Simulation summary

According to r2SCAN meta-GGA, As2GaN3 (space group P3m1) has a cell volume per atom of 16.3 Å³/atom. According to EAM (force field), FePtNi (space group P3m1) (biaxially strained by +1.6% in the (11-20) plane) has a cell volume per atom of 12.3 Å³/atom. At the DFT (PBEsol) level, HfW5N6 (space group P-6m2) shows a cell volume per atom of 10.3 Å³/atom. According to rev-vdW-DF2, WMoSe4 (space group P-6m2) has a cell volume per atom of 20.6 Å³/atom. At the PBE+D3 level, CdZnS2 (space group P-4m2) shows a cell volume per atom of 22.4 Å³/atom. According to DFT (PBEsol), NdVO3 (space group Pm-3m) has a cell volume per atom of 11.0 Å³/atom. When it is measured, the volume is 11.77 Å³/atom (diffraction). According to r2SCAN meta-GGA, CuZr (space group Cmcm) (biaxially strained by +3% in the (100) plane) has a cell volume per atom of 17.9 Å³/atom. At the DFT (PBE) level, Pt2IrNiSi4 (space group Pm) shows a cell volume per atom of 14.4 Å³/atom. According to r2SCAN meta-GGA, half-Heusler YPdBi (space group F-43m) (under uniaxial strain of +2% in the [110] direction) has a cell volume per atom of 25.2 Å³/atom. According to PBE+U, Ca3Ir2CrO9 (space group Cmcm) has a cell volume per atom of 12.0 Å³/atom. According to r2SCAN meta-GGA, NaAgCl2 (space group P4/mmm) has a cell volume per atom of 21.4 Å³/atom. According to DFT (PBEsol), orthorhombic tridymite (SiO2) (space group C2221) (biaxially strained by -0.75% in the (001) plane) has a cell volume per atom of 15.2 Å³/atom. When unstrained SiO2 (C2221) is measured, the volume is 15.08 Å³/atom (diffraction). According to WC, BiF3 (space group Fm-3m) has a cell volume per atom of 11.7 Å³/atom. As measured, it has a volume of 12.10 Å³/atom (295 K, diffraction). At the PET-OMAD-S+D3(BJ) (machine-learned potential) level, Cd3SeTe2 (space group P3m1) shows a cell volume per atom of 31.0 Å³/atom. According to DFT (PBEsol), SnSi3C4 (space group Pm) has a cell volume per atom of 17.1 Å³/atom. At the rigid-ion Morse (force field) level, BaTiO3 (space group Amm2) (biaxially strained by +3% in the (001) plane) (remark: doubtful) shows a cell volume per atom of 13.4 Å³/atom. As measured, unstrained BaTiO3 (Amm2) has a volume of 12.85 Å³/atom (diffraction). According to WC, LiSbS2 (space group C2/c) has a cell volume per atom of 19.8 Å³/atom. According to DFT (PBE), Nb2Ni3Si (space group P63/mmc) has a cell volume per atom of 13.1 Å³/atom. At the DFT (PBEsol) level, Ag9CuIn2Sn4 (space group Cm) shows a cell volume per atom of 19.0 Å³/atom. According to DFT (PBEsol), SrGaGeH (space group P3m1) has a cell volume per atom of 19.2 Å³/atom. According to DFT (PBEsol), In5Al2N7 (space group C2) (biaxially strained by +0.8% in the (001) plane) has a cell volume per atom of 14.0 Å³/atom. According to PET-OMat-S (machine-learned potential), Pb2FeNbO6 (space group P4/mmm) (under uniaxial strain of +1.6% in the [001] direction) has a cell volume per atom of 13.4 Å³/atom. According to DFT (PBEsol), TaSiC2 (space group Pmm2) has a cell volume per atom of 11.4 Å³/atom. According to PET-MAD-S 1.6+D3(BJ) (machine-learned potential), Al4PAs2Sb (space group Aem2) has a cell volume per atom of 23.5 Å³/atom. According to PBE+D3(BJ), GeSi5C5Sn (space group Pm) has a cell volume per atom of 12.4 Å³/atom. At the PET-OMat-S (machine-learned potential) level, NbZr2Te6 (space group C2/m) shows a cell volume per atom of 30.8 Å³/atom. According to PET-OMat-S+D3(BJ) (machine-learned potential), AlB7N8 (space group Cm) (under 4 GPa pressure) has a cell volume per atom of 8.2 Å³/atom. According to DFT (PBEsol), cubic PbTiO3 (space group Pm-3m) has a cell volume per atom of 12.1 Å³/atom. When PbTiO3 (P4mm) is measured, the volume is 12.63 Å³/atom (diffraction). According to PET-MAD-S 1.6 (machine-learned potential), BiTaSe4 (space group I41/a) has a cell volume per atom of 27.4 Å³/atom. According to MACE-MPA-0 (machine-learned potential), MnCoP (space group Pnma) (biaxially strained by -1.5% in the (001) plane) has a cell volume per atom of 11.0 Å³/atom. When unstrained MnCoP (Pnma) is measured, the volume is 11.68 Å³/atom (diffraction). At the EAM (force field) level, Mo3Ag (space group P2/m) (+3% uniaxial strain along [100]) shows a cell volume per atom of 16.5 Å³/atom. According to PET-OMat-S (machine-learned potential), Ni4GeSi3 (space group R3) (biaxially strained by -1% in the (0001) plane) has a cell volume per atom of 11.8 Å³/atom.